Crystal & Symmetry & System & Functional & Remark & Result & measured \\
\hline
Pd$_{2}$Te$_{3}$Se & P$\bar{3}$m1, #164 & - & r2SCAN & - & E$_{form}$ -0.31 eV per atom & - \\
TmNbO$_{4}$ & C2/c, #15 & - & HSE06 & 4f levels left out & calculated direct gap E$_{g}$^dir 5.38 eV; calculated energy gap including spin-orbit interaction 5.21 eV & - \\
LiAsTeO6 & P-421m & - & r2SCAN+rVV10 & - & E$_{form}$ -1.38 eV per atom & - \\
KXe$_{34}$F & P$\bar{6}$m2, #187 & - & rev-vdW-DF2 & - & net magnetization 0.00 μ_B/atom & - \\
AuBe5-type ZrNi$_{5}$ & F$\bar{4}$3m, #216 & - & r2SCAN & - & maximum local magnetic moment 0.70 μB; J$_{s}$ 0.25 T; Fermi-level spin polarization magnitude 61 %; energy of the lowest non-ferromagnetic order relative to the ferromagnetic state 66 meV per magnetic atom & - \\
KNbTeO6 & P312 & - & r2SCAN & - & calculated density 4.12 g/cm3; energy above the lowest-energy combination of other phases 60 meV per atom; energy of cohesion 4.93 eV per atom & - \\
Pd4Zn3Si & Im-3m & interstitial H & r2SCAN & - & change in total magnetic moment of the cell on adding one H atom 0.00 μB & - \\
Ti$_{3}$N(10$\bar{1}$1) surface & P6$_{3}$22, #182 & - & r2SCAN & - & surface energy per unit area 2.56 J/m2 & - \\
Cs$_{2}$Mg$_{3}$Te$_{4}$ & Ibam, #72 & substitutional Li impurity at the Mg site & the study of a defect (r2SCAN+rVV10, along one configuration coordinate) & - & room-temperature spectral width of the acceptor emission 0.48 eV; defect electron-phonon coupling strength (Huang-Rhys S) 44.4 & - \\
ZrO2 & P21/m & - & r2SCAN & - & V/N 12.6 Å3/atom & ZrO2 (P21/c): volume = 11.72 Å³/atom (diffraction) \\
BaLa$_{2}$O$_{2}$ & I4/mmm, #139 & - & r2SCAN+rVV10 & - & net magnetization 0.00 μ_B/atom & - \\
Sr$_{3}$As$_{2}$O$_{6}$ & R$\bar{3}$c, #167 & - & r2SCAN & - & bulk modulus B 76 GPa & - \\